Simulation summary

With r2SCAN, we obtain for Cs₂LuAlO₄ (space group Pca2₁) a density ρ of 5.61 g cm⁻³, an energy relative to the most stable decomposition products of 20 meV/atom and a cohesion energy of 5.38 eV per atom.

With r2SCAN+U, we obtain for La₂NiRuO₆ (space group R3̄) an atomic volume of 12.2 Å³ per atom. When La2NiRuO6 (P21/c) is measured, the volume is 12.28 Å³/atom (diffraction).

Calculations on Sr₂AuN (space group Cmcm) with the RPA on formation and cohesion (on PBEsol's orbitals) yield a RPA atomization energy per atom of 3.42 eV per atom and a RPA energy of formation ΔEf of -0.66 eV per atom.

With r2SCAN+U+rVV10, we obtain for CaCrTeO₆ (space group C2) a formation energy of -2.08 eV per atom.

Calculations on BaNiF6 (space group R-3m) with r2SCAN+U yield a computed band gap of 2.40 eV.

With r2SCAN+rVV10, we obtain for Sr₂GeAs₂ (space group P2₁/c) a formation energy of -1.05 eV per atom.

Calculations on Rb₉Mn₂Se₄Cl₅ (space group I4/mmm) with r2SCAN+rVV10 yield an atomic volume of 34.7 Å³ per atom.

Calculations on W₂Cl₇ (space group P4₂/mmc) with r2SCAN+U+rVV10 yield a largest altermagnetic band splitting of 0.31 eV, an average altermagnetic spin splitting of 0.065 eV and an energy by which the lowest altermagnetic ordering is favored over its best non-AM competitor of 4.0 meV per magnetic atom.